Calculated properties

According to r²SCAN+D3(BJ), K$_{4}$SeS$_{3}$ (P3m1) has a direction-averaged hole mass m$_{h}$ (harmonic mean) of 1.071 m0, a Γ-point frequency of the computational cell's topmost phonon branch of 456.0 cm^-1 and a KS–KSe mixing energy (P63/mmc endmembers as reference) of 4.776 meV per atom.
According to rVV10, SnAs (C2/m) has a Γ-point frequency of the computational cell's topmost phonon branch of 210.8 cm^-1.
According to DFT (r2SCAN), InAl$_{4}$BiSb$_{4}$ (Cm) has a direction-averaged hole mass m$_{h}$ (harmonic mean) of 0.158 m0.
According to DFT-PBEsol, AuCu$_{4}$Ag (F$\bar{4}$3m) has a D(E) averaged from about 0.2 eV below to about 0.2 eV above E$_{F}$ of 0.333 states/eV per atom.
According to PET-OMAD-S (machine-learned potential), AlTaO$_{4}$ (aluminium tantalate) (I4$_{1}$md) has an atomic volume of 10.3 Å³/atom. When AlTaO4 (C2/m) is measured, the volume is 11.73 Å³/atom (diffraction).
At the DFT-PBEsol level, cubic spinel cadmium indate (+1% (110) biaxial strain) shows a calculated smallest direct gap of 0.977 eV.
According to HISS, Zn$_{3}$Si (Pmm2) has a D(E) averaged from about 0.2 eV below to about 0.2 eV above E$_{F}$ of 0.254 states/eV per atom and a mean carrier speed at the Fermi energy of 12.86 10⁵ m/s.
According to r²SCAN+SOC, La$_{3}$In$_{2}$Si (P$\bar{3}$m1) has an atomic volume of 28.9 Å³/atom.
At the PBE0 level, PbSiO$_{4}$ (P2/c) shows a calculated bandgap energy of 2.91 eV.
At the DFT-PBEsol level, NaLiZnGeSe4 (Pc) shows an electron band mass of 0.27 m0.
According to DFT (r2SCAN), SrZnAgSn2 (I-4m2) has a crystal density of 6.589 g/cm³, a mean nearest-neighbour (NN) spacing of 2.925 Å, a lattice parameter a of 4.618 Å, a lattice constant c of 11.78 Å and a mean Zn-site bond distance (CN = 4) of 2.766 Å.
According to PET-OMAD-S (machine-learned potential), RuCuP (F$\bar{4}$3m) (keeping the RuPdP lattice) has a lowest zone-centre optic mode frequency (negative when imaginary) of 193.8 cm^-1.
According to DFT-PBEsol, Zr$_{2}$AlIn (Pmmm) has an atomic volume of 20.0 Å³/atom.
At the SCAN level, GaAl$_{3}$N$_{3}$As (P3m1) shows an atomic volume of 13.1 Å³/atom.
According to DFT (r2SCAN), PbSnTe2 (R3m) (-1.2% uniaxial strain along [1-100]) has a strain energy of 0.587 meV per atom and a uniaxial stress (+ tensile, − compressive) of -0.440 GPa.
According to MS0, CsCl-type cobalt monosilicide (Pm$\bar{3}$m) has an atomic volume of 10.6 Å³/atom.
According to PET-MAD-S 1.6 (machine-learned potential), Sn2GeSi2 (R-3m) (+1.6% biaxial strain in the (0001) plane, other dimensions held) (remark: without LO-TO splitting) has a highest optical phonon frequency at Γ of 393 cm^-1.
According to hybrid DFT (HSE06), CuYSn (P6$_{3}$mc) has an atomic volume of 21.6 Å³/atom.
At the DFT-PBEsol level, LiHfRhGe (F$\bar{4}$3m) shows a ν (Hill average) of 0.297, a v$_{L}$ (polycrystal) of 4.924 km s⁻¹, a speed of sound (shear waves, polycrystal) of 2.644 km s⁻¹ and a Debye temperature from elastic constants of 359.2 K.
At the DFT-PBEsol level, MoTiSiGe$_{3}$ (C2) (-0.75% (010) biaxial strain) shows a lowest zone-centre optic mode frequency (negative when imaginary) of 120.3 cm^-1.
At the WC level, HfPt (P4/nmm) shows an atomic volume of 18.4 Å³/atom. Measurements on HfPt (Pm-3m) find a volume of 16.85 Å³/atom (diffraction).
At the DFT (r2SCAN) level, SrRu$_{2}$O$_{6}$ (P$\bar{3}$1m) (-3% (0001) biaxial strain) shows a (0001) out-of-plane strain of 4.633 %.
At the DFT-PBEsol level, Zn3SSeTe (Cm) (+1.12% shear strain between [001] and [010]) (remark: without LO-TO splitting) shows a highest optical phonon frequency at Γ of 303 cm^-1.
At the PBE0 level, Cd$_{2}$Mg$_{4}$S$_{5}$Se (R3m) shows a calculated smallest direct gap of 3.629 eV, a G$_{H}$ of 19.43 GPa, a Hill-averaged Young's modulus of 52.40 GPa, a second-order elastic constant C$_{11}$ of 86.34 GPa, a second-order elastic constant C$_{12}$ of 48.07 GPa and a second-order elastic constant C$_{13}$ of 39.60 GPa.
At the DFT (r2SCAN) level, 1T-cobalt ditelluride shows a ρ$_{0λ}$ along c of 30.79 10⁻¹⁶ Ω m².
According to DFT (r2SCAN), BaPdGeSi2 (I4mm) has an E$_{form}$ of -0.52 eV per atom.
According to hybrid DFT (HSE06), ZnGeO$_{3}$ (zinc metagermanate) (R32) (keeping the ZnSnO$_{3}$ lattice) has a calculated smallest direct gap of 2.782 eV.
According to rev-vdW-DF2, SnZrSe$_{4}$ (I$\bar{4}$) (remark: without LO-TO splitting) has a highest optical phonon frequency at Γ of 263 cm^-1.
According to r²SCAN+rVV10+SOC, Rh$_{3}$Pt$_{6}$Zn$_{2}$Cd (C2/m) has a calculated bandgap energy of 0.00 eV.
At the DFT (r2SCAN) level, Sn2Si2CGe3 (Amm2) (remark: without LO-TO splitting) shows a highest optical phonon frequency at Γ of 525 cm^-1.
According to rigid-ion Morse (force field), Al$_{4}$GeO$_{8}$ (C2/m) has a G$_{H}$ of 97.64 GPa, a Hill-averaged Young's modulus of 252.1 GPa, a ν (Hill average) of 0.291, a v$_{L}$ (polycrystal) of 8.969 km s⁻¹, a speed of sound (shear waves, polycrystal) of 4.870 km s⁻¹ and a Debye temperature from elastic constants of 761.9 K.
At the DFT (LDA) level, CaPdZnGa$_{2}$ (I$\bar{4}$m2) shows an E$_{form}$ of -0.56 eV per atom.